Calculated properties

r2SCAN run on monoclinic Bi₂AlO₄F (C2/m) finished: static dielectric constant κ = 38.3
PBEsol run on B7P2As3Sb2 (R3m) (remark: doubtful) finished: static dielectric constant κ = 10.6
PBEsol run on InGaAlP3 (C2221) finished: static dielectric constant κ = 12.4
r2SCAN run on monoclinic Cs₂ThCl₄I₂ (C2/m) finished: static dielectric constant κ = 7.1
r2SCAN run on BiSb3O8 (C2), +3% biaxial strain in the (001) plane, other dimensions held finished: static dielectric constant κ = 23.0
PBEsol run on 3R-copper aluminum oxide, under biaxial strain of +3% in the (10-10) plane finished: static dielectric constant κ = 10.0; vs experiment: unstrained CuAlO2 (R-3m): static permittivity = 5.5 (single crystal, along c, polarized infrared reflectance)
r2SCAN run on rhombohedral strontium silver lead chloride (SrAg₂PbCl₆) (R-3), pressure: 4.5 GPa finished: static dielectric constant κ = 9.2
PBEsol run on monoclinic Al₂Te₃Se₂ (Cm) finished: static dielectric constant κ = 22.6
PBEsol run on rhombohedral Ir₄P₄Te₃S (R3) finished: static dielectric constant κ = 22.8
r2SCAN+D3(BJ)-ATM run on Mg2CdTe3 (Cmc21) finished: static dielectric constant κ = 8.1
PBEsol run on tetragonal K₅NaO₂Po (P4/mmm) (remark: doubtful) finished: static dielectric constant κ = 7.9
r2SCAN run on rhombohedral KSr₂O₆I (R-3) finished: static dielectric constant κ = 9.9
PBEsol run on LiGaSiSe4 (I-4) finished: static dielectric constant κ = 8.9
r2SCAN run on tetragonal sodium aluminum telluride (NaAlTe₂) (I4/mcm) finished: static dielectric constant κ = 16.2
PBEsol run on orthorhombic francium sulfide (Fr₂S₃) (Cmc2₁) finished: static dielectric constant κ = 8.2
PBEsol run on hexagonal potassium lutetium oxide (KLuO₂) (P6₃/mmc) finished: static dielectric constant κ = 14.0